We ran DFT (r2SCAN) on famatinite-type Ga3AlAs4 and found that its net magnetic moment is 0.00 μB/atom. We ran DFT (r2SCAN) on monoclinic As17 Fe7 (space group C2/m) and found that its shear modulus is 77 GPa and its Young's modulus is 186 GPa. We ran DFT (r2SCAN) on Mn2GaPo (space group I4/mmm) and found that its density is 7.32 g/cm³, its cohesive energy is 3.06 eV/atom and its states at Fermi level is 0.488 per eV per atom. We ran r2SCAN+rVV10 on orthorhombic chromium(IV) oxide (space group Pmmn) and found that its volume is 10.3 Å³/atom. As measured, CrO2 (P42/mnm) has a volume of 9.50 Å³/atom (diffraction). We ran r2SCAN+rVV10 on Sc3InSe6 (space group P2) and found that its theoretical band gap is 0.54 eV. When orthorhombic Ge1 O3 Ru1 (space group Cmc21) is calculated with DFT (r2SCAN), the largest atomic moment is 0.98 μB, the magnetisation is 0.00 T and the size of the spin polarisation at Fermi level is 0.00 %. We ran r2SCAN+U on cubic Cs3 Fe12 Na1 O20 (space group Fm-3) and found that its shear modulus is 30 GPa and its Young's modulus is 78 GPa. We ran DFT (r2SCAN) on triclinic B12 Fe5 N12 Se5 (space group P-1) and found that its volume is 13.4 Å³/atom. When tetragonal In1 Nb2 Sn1 V4 (space group P4/mmm) is calculated with DFT (PBEsol), the largest atomic moment is 1.28 μB, the magnetisation is 0.00 T, the size of the spin polarisation at Fermi level is 0.00 % and the lead of parallel spins over the best other order is -48 meV per magnetic atom. When monoclinic Li8 Mn3 O15 Sn4 (space group C2/m) is calculated with r2SCAN+U, the volume is 10.2 Å³/atom. When CoPt2Te4 (space group C2/m) is calculated with r2SCAN+rVV10, the largest atomic moment is 1.52 μB, the magnetisation is 0.00 T, the size of the spin polarisation at Fermi level is 0.00 % and the lead of parallel spins over the best other order is -11 meV per magnetic atom. When orthorhombic Au1 Ca4 Sb3 (space group Pnma) is calculated with DFT (r2SCAN), the density is 5.03 g/cm³, the energy above competing phases is 56 meV/atom and the cohesive energy is 3.49 eV/atom. When Ca2CuInGeAs (space group P21/m) is calculated with DFT (r2SCAN), the net magnetic moment is 0.00 μB/atom. We ran r2SCAN+rVV10 on orthorhombic diantimony tritelluride (space group Pnma) and found that its density is 6.18 g/cm³, its energy above competing phases is 29 meV/atom and its cohesive energy is 2.72 eV/atom. When Sb2Te3 (R-3m) is measured, the cohesive energy is 2.53 eV per atom (heats of formation). When Sb2Te3 (tellurantimony, R-3m) is measured, the density is 6.511 g/cm³ (calculated from cell, X-ray). When tetragonal Mn6 Nb1 V1 (1 1 1) (space group P4/mmm) is calculated with DFT (r2SCAN), the surface energy is 1.90 J/m2. We ran r2SCAN+rVV10 on monoclinic Ge2 O5 Sn1 (space group P21/c) and found that its volume is 11.4 Å³/atom.